According to WC, gamma′-TiCo3 ((110) biaxial strain, ε = -2.4%) has a magnetic moment per atom of 0.2 μB/atom. According to LDA (VWN), Ni3Zn (Pm-3m) (lattice parameters set to Ni3Al values) has a magnetic moment per atom of 0.3 μB/atom. At the r2SCAN+D3(BJ) level, Rb2LiMoF6 (Fm-3m) (lattice parameters set to K2LiMoF6 values) shows a magnetic moment per atom of 0.3 μB/atom. According to r2SCAN+SOC, Hf3FeRh2 (P4/mmm) (remark: doubtful) has a magnetic moment per atom of 0.2 μB/atom. At the r2SCAN meta-GGA level, wolframite-type NiMoO4 (uniaxial [100] strain of +2.4%, laterally clamped) (remark: not the ground state) shows a magnetic moment per atom of 0.3 μB/atom. At the TASK level, MnO (Cmc21) (-3% biaxial strain in the (001) plane, other dimensions held) shows a magnetic moment per atom of 0.0 μB/atom. According to r2SCAN meta-GGA, CrPb2 (P6_222) (remark: not the ground state) has a magnetic moment per atom of 1.4 μB/atom. At the DFT (PBEsol) level, MnCr2Se4 (P-1) ((001) biaxial strain, ε = -3%) shows a magnetic moment per atom of 0.0 μB/atom. According to r2SCAN0, CsOsF6 (R-3) (+3% strain applied along the [1-100] axis) has a magnetic moment per atom of 0.4 μB/atom. According to HSE06 hybrid DFT, ZrMn2O6 (P-31m) (under 5 GPa pressure) (remark: not the ground state) has a magnetic moment per atom of 0.7 μB/atom. According to HSE06 hybrid DFT, Co2IrZn (P4/mmm) has a magnetic moment per atom of 1.2 μB/atom. At the PBEsol+U level, Ag2MnSnS4 (I-42m) shows a magnetic moment per atom of 0.0 μB/atom. At the AM05+U level, YFeOSe2 (C2/m) shows a magnetic moment per atom of 0.6 μB/atom. At the B3PW91 level, LaMnSbO6 (P312) (-1% biaxial strain in the (10-10) plane) shows a magnetic moment per atom of 0.3 μB/atom. According to r2SCAN meta-GGA, Ta2VPd9 (P-3m1) has a magnetic moment per atom of 0.3 μB/atom. According to r2SCAN+rVV10, RuPdNi2 (P4/mmm) (lattice parameters set to MnPdNi2 values) has a magnetic moment per atom of 1.1 μB/atom. At the DFT-LDA level, MnGeN2 (P63/mmc) (on the lattice of CoGeN2) shows a magnetic moment per atom of 0.5 μB/atom. According to LAK, TiFeCoSi (F-43m) ((001)-plane biaxial strain: +1.5%, cell clamped out of plane) (remark: doubtful) has a magnetic moment per atom of 0.2 μB/atom. As measured, unstrained TiFeCoSi (F-43m) has a saturation moment per atom of 0.3108 μB (magnetometry). At the DFT (PBEsol) level, Ti2Au3 (C2/m) shows a magnetic moment per atom of 0.3 μB/atom. At the AM05+SOC level, FeSe (P6_3/mmc) shows a magnetic moment per atom of 0.8 μB/atom. According to DFT-LDA, RuCo2Ni2 (R-3m) ((0001) biaxial strain, ε = +1.6%) has a magnetic moment per atom of 0.8 μB/atom. According to r2SCAN meta-GGA, Cs2SrMnI6 (Fm-3m) has a magnetic moment per atom of 0.5 μB/atom. At the HISS level, Ta2MnVPt4 (Cmmm) shows a magnetic moment per atom of 0.5 μB/atom. At the HSE06 hybrid DFT level, Ni4SnSiO8 (F-43m) (under 8 GPa pressure) shows a magnetic moment per atom of 0.6 μB/atom.